Computed values

HSE06 gives a sheet of CrSBr (Pmmn) (2 layers) an E_vac − E_VBM of 6.96 eV.
PBEsol gives Si3Ge2Sn(11-20) (P3m1) (8.1 Å film, hydrogen-capped) an E_vac − E_VBM of 4.59 eV.
HSE06@PBE predicts that Mg3SSeTe(11-20) (P3m1) (4.2 Å film) has an E_vac − E_VBM of 6.69 eV.
PBE+D3(BJ) gives a 2D form of tetradymite-type Sb2SeTe2 (1 layer) an E_vac − E_VBM of 4.88 eV.
PBE predicts that the (110) surface of 3C-SiC (F-43m) (10.8 Å film, hydrogen-capped) has an E_vac − E_VBM of 5.09 eV.
r²SCAN predicts that cotunnite-type strontium hydride(001) (Pnma) (7.2 Å film) has an E_vac − E_VBM of 4.69 eV.
PBE predicts that a (11-20)-cut slab of yttrium orthoaluminate (about 8 Å thick (on the ordered crystal's own axes), with Se for the outermost O) has an E_vac − E_VBM of 6.91 eV.
PBE predicts that barium chloride(10-10) (P-62m) (13.9 Å film) has an E_vac − E_VBM of 6.85 eV.
HSE06 gives Se_S^{0} in a sheet of HfSSe (36-atom cell) an E_vac − E_VBM of 6.34 eV.
PBEsol predicts that 4H-germanium(0001) (6.6 Å film, hydrogen-capped) has an E_vac − E_VBM of 4.59 eV.
PBEsol predicts that tantalum(V) oxide(100) (Pmmn) (9.6 Å film) has an E_vac − E_VBM of 6.14 eV.
PBE+D3 predicts that magnesium telluride(10-10) (P63mc) (7.9 Å film) has an E_vac − E_VBM of 5.77 eV.
PBEsol gives the (11-20) surface of GaAlNP (P3m1) (7.0 Å film) an E_vac − E_VBM of 5.26 eV.
LDA gives BAlN2(010) (Pmn21) (20.2 Å film) an E_vac − E_VBM of 4.83 eV.
PBE+D3(BJ) predicts that In5PAs3Sb(11-20) (R3m) (8.7 Å film) has an E_vac − E_VBM of 4.85 eV.
rSCAN predicts that a 2D form of PbTiBr6 (R3) (1 layer) has an E_vac − E_VBM of 7.12 eV.
r²SCAN predicts that the (110) surface of ZnTe (F-43m) (19.7 Å film) has an E_vac − E_VBM of 5.43 eV. In experiments on the (110) surface of ZnTe (F-43m), the ionisation energy is 5.76 eV ((110) face).
HSE06 predicts that CuPt-ordered In0.5Ga0.5Sb(11-20) (R3m) (9.1 Å film) has an E_vac − E_VBM of 4.94 eV.
PBE0@PBE predicts that Li2SnN2(10-11) (P-3m1) (5.1 Å film) has an E_vac − E_VBM of 4.80 eV.
LDA predicts that ordered Al0.5Ga0.5As(010) (Cm) (11.9 Å film) has an E_vac − E_VBM of 5.41 eV.
PBEsol gives the (010) surface of TaVO5 (P21/m) (5.6 Å film) an E_vac − E_VBM of 6.93 eV.
LAK predicts that a 2D form of ordered W0.5Mo0.5O3 (Pm) (1 layer) (remark: doubtful) has an E_vac − E_VBM of 8.54 eV.
PBEsol predicts that Al3PAsSb(010) (Imm2) (8.2 Å film) has an E_vac − E_VBM of 4.97 eV.
PBEsol gives a 2D form of cadmium(II) chloride an E_vac − E_VBM of 7.92 eV.
PBEsol predicts that a (11-20)-cut slab of ordered Cd0.5Zn0.5S (about 8 Å thick (on the ordered crystal's own axes), with Te for the outermost S) has an E_vac − E_VBM of 5.83 eV.
rev-vdW-DF2 gives gamma-YDS(010) (P21/c) (16.2 Å film) an E_vac − E_VBM of 6.65 eV.
PBEsol predicts that a 2D form of ordered AlTe0.5Se0.5 (remark: doubtful) has an E_vac − E_VBM of 5.20 eV.
PBE0@PBE predicts that the (010) surface plane of demicheleite-(I) (bismuth sulfide iodide) (6.3 Å film) has an E_vac − E_VBM of 6.55 eV. In the lab, BiSI (Pnma) shows an ionisation energy of 6.1 eV (approximate, BiOI contamination on sample surface).
PBE+D3 predicts that wurtzite aluminum antimonide(11-20) (8.7 Å film) has an E_vac − E_VBM of 5.04 eV. Measurements on AlSb (phase not stated) find an ionisation energy of 5.22 eV (photothreshold).
r2SCAN+D3(BJ) predicts that cubic boron arsenide(110) (F-43m) (8.5 Å film) has an E_vac − E_VBM of 5.42 eV.
PBEsol predicts that the (010) surface of CdAs (Pbca) (7.8 Å film) has an E_vac − E_VBM of 4.59 eV.
PBE+D3(BJ) predicts that a 2D form of MnBi2Se2Te2 (R-3m) (1 layer) has an E_vac − E_VBM of 5.01 eV.